Task: estimate the GGA-PBEsol result for monoclinic copper chromium oxide CuCrO₂ in C2/m (+0.8% uniaxial strain along [001]).
Answer: lattice parameter a 4.921 Å, b-axis lattice constant 2.952 Å, c-axis length 6.005 Å, volumetric mass density 5.834 g/cm^3, average nearest-neighbor distance ⟨d_NN⟩ 1.877 Å and distance from oxygen to the closest atom in its first coordination shell 1.845 Å

Q: What does GGA-PBE give for Mn3SbBi in R-3m?
A: The lattice parameter a is 5.782 Å and the c-axis length is 19.31 Å.

Task: estimate the GGA-PBE result for FePt3Ni2 in Pmmm.
Answer: lattice parameter a 2.717 Å, b-axis lattice constant 3.678 Å, c-axis length 16.34 Å, volumetric mass density 15.43 g/cm^3 and average nearest-neighbor distance ⟨d_NN⟩ 2.649 Å

Task: estimate the GGA-PBEsol result for alpha-B₆O (-1.6% uniaxial strain along [1-100]).
Answer: lattice parameter a 5.311 Å, c-axis length 12.28 Å, volumetric mass density 2.660 g/cm^3, average nearest-neighbor distance ⟨d_NN⟩ 1.568 Å, distance from oxygen to the closest atom in its first coordination shell 1.472 Å and longest O bond length in the first coordination shell 1.482 Å
Experimentally, unstrained B6O (R-3m) has a density of 2.601 g/cm³. Experimentally, unstrained B6O (rhombohedral, alpha-boron related, R-3m) has a = 5.385, c = 12.32 Å (hexagonal setting, powder X-ray diffraction).

Task: estimate the GGA-PBEsol result for Al4PSb3 in Pmm2.
Answer: lattice parameter a 4.234 Å, b-axis lattice constant 8.491 Å, c-axis length 5.968 Å, volumetric mass density 3.902 g/cm^3, average nearest-neighbor distance ⟨d_NN⟩ 2.526 Å and distance from antimony to the closest atom in its first coordination shell 2.639 Å

Task: estimate the r²SCAN result for tetragonal hafnium niobium nitride Hf₂NbN₃ in I4/mmm (+2.4% uniaxial strain along [001]).
Answer: lattice parameter a 3.153 Å, c-axis length 13.85 Å, volumetric mass density 11.86 g/cm^3, average nearest-neighbor distance ⟨d_NN⟩ 2.205 Å, distance from nitrogen to the closest atom in its first coordination shell 2.173 Å and longest N bond length in the first coordination shell 2.379 Å

Task: estimate the GGA-PBEsol result for Nb2Si3C5 in R3m.
Answer: lattice parameter a 3.172 Å, c-axis length 40.61 Å, volumetric mass density 4.649 g/cm^3, average nearest-neighbor distance ⟨d_NN⟩ 1.938 Å, distance from carbon to the closest atom in its first coordination shell 1.892 Å and longest C bond length in the first coordination shell 2.155 Å

Q: What does PBE+U give for rhombohedral Cr₃LuB₄O₁₂ in R32?
A: The lattice parameter a is 9.542 Å and the c-axis length is 7.584 Å.

Q: What does GGA-PBEsol give for TiVO4 in Cmmm?
A: The lattice parameter a is 6.440 Å, the b-axis lattice constant is 6.501 Å, the c-axis length is 2.875 Å, the volumetric mass density is 4.492 g/cm^3, the average nearest-neighbor distance ⟨d_NN⟩ is 1.919 Å and the distance from titanium to the closest atom in its first coordination shell is 1.929 Å.

Q: What does GGA-PBEsol give for monoclinic gallium aluminum indium antimonide Ga₃Al₂InSb₆ in Cm (+1.6% uniaxial strain along [100])?
A: The lattice parameter a is 6.317 Å, the b-axis lattice constant is 16.67 Å, the c-axis length is 6.272 Å, the volumetric mass density is 6.510 g/cm^3, the average nearest-neighbor distance ⟨d_NN⟩ is 2.836 Å and the distance from indium to the closest atom in its first coordination shell is 2.993 Å.

Task: estimate the r²SCAN result for orthorhombic lead hafnium titanium oxide Pb₃HfTi₂O₉ in Cmmm.
Answer: lattice parameter a 5.657 Å, b-axis lattice constant 16.96 Å, c-axis length 4.020 Å, volumetric mass density 8.955 g/cm^3, average nearest-neighbor distance ⟨d_NN⟩ 2.099 Å and distance from titanium to the closest atom in its first coordination shell 1.914 Å

Task: estimate the r²SCAN result for monoclinic scandium indium nitride Sc₅In₂N₇ in C2/m (-0.75% biaxial strain in the (001) plane).
Answer: lattice parameter a 13.95 Å, b-axis lattice constant 3.207 Å, c-axis length 7.874 Å, volumetric mass density 5.603 g/cm^3, average nearest-neighbor distance ⟨d_NN⟩ 2.240 Å and distance from nitrogen to the closest atom in its first coordination shell 2.223 Å

Q: What does GGA-PBEsol give for tetragonal intermetallic Fe₃Co₂ in I4/mmm (+0.75% biaxial strain in the (001) plane)?
A: The lattice parameter a is 2.820 Å, the c-axis length is 13.92 Å, the volumetric mass density is 8.562 g/cm^3, the average nearest-neighbor distance ⟨d_NN⟩ is 2.429 Å, the distance from cobalt to the closest atom in its first coordination shell is 2.428 Å and the longest Co bond length in the first coordination shell is 2.431 Å.

Q: What does LDA give for trigonal intermetallic Ru₃PtRh₂ in P3m1 (-2% biaxial strain in the (0001) plane)?
A: The lattice parameter a is 2.635 Å, the c-axis length is 13.11 Å, the volumetric mass density is 14.82 g/cm^3, the average nearest-neighbor distance ⟨d_NN⟩ is 2.602 Å, the distance from ruthenium to the closest atom in its first coordination shell is 2.565 Å and the longest Ru bond length in the first coordination shell is 2.740 Å.

Q: What does GGA-PBEsol give for orthorhombic SnGeO₄ in Cmmm (-2% biaxial strain in the (001) plane)?
A: The lattice parameter a is 6.321 Å, the b-axis lattice constant is 6.431 Å, the c-axis length is 3.107 Å, the volumetric mass density is 6.715 g/cm^3, the average nearest-neighbor distance ⟨d_NN⟩ is 1.912 Å and the distance from tin to the closest atom in its first coordination shell is 2.036 Å.

Task: estimate the PBE+D3(BJ) result for monoclinic W₂S₃Se in Cm (-1% biaxial strain in the (100) plane).
Answer: lattice parameter a 12.48 Å, b-axis lattice constant 3.156 Å, c-axis length 5.460 Å, volumetric mass density 8.473 g/cm^3, average nearest-neighbor distance ⟨d_NN⟩ 2.421 Å and distance from sulfur to the closest atom in its first coordination shell 2.398 Å